First-principles data

Sr2OBr2 (Cmmm, orthorhombic) by SevenNet-0 (machine-learned potential) => V/N 28 Å³ per atom
tetragonal BiOBr (P4/nmm, tetragonal) by DFT-LDA => V/N 20 Å³ per atom [lab value: volume 20.64 Å³/atom (diffraction)]